Computed values

## N3 Nb1 V2 in P-6, +2.25% biaxial strain in the (0001) plane
DFT-LDA results
volume: 10.0 Å³/atom

## TiVO4 in Pmn21
PET-OMat-S (machine-learned potential) results
volume: 16.8 Å³/atom

## C1 Si3 in P3m1
CHGNet 0.3.0 (machine-learned potential) results
volume: 14.1 Å³/atom

## Bi1 C2 Ga1 Ti4 in P-6m2, -0.75% uniaxial strain along [0001]
DFT (PBE) results
volume: 14.9 Å³/atom

## Se in P3$_{1}$21, +1% uniaxial strain along [11-20]
DFT-LDA results
volume: 23.0 Å³/atom
expt.: unstrained Se (P3121): volume 26.10 Å³/atom (diffraction)

## Ga1 In2 P3 in I-4m2
PET-OMat-S (machine-learned potential) results
volume: 24.5 Å³/atom

## O6 Pb2 Ta1 Y1 in P4/mmm, at 4 GPa
PET-OMat-S (machine-learned potential) results
volume: 14.6 Å³/atom

## Co1 Pt1 in P6$_{3}$/mmc
EAM (force field) results
volume: 12.9 Å³/atom
expt.: Co1 Pt1 (P4/mmm): volume 13.34 Å³/atom (diffraction)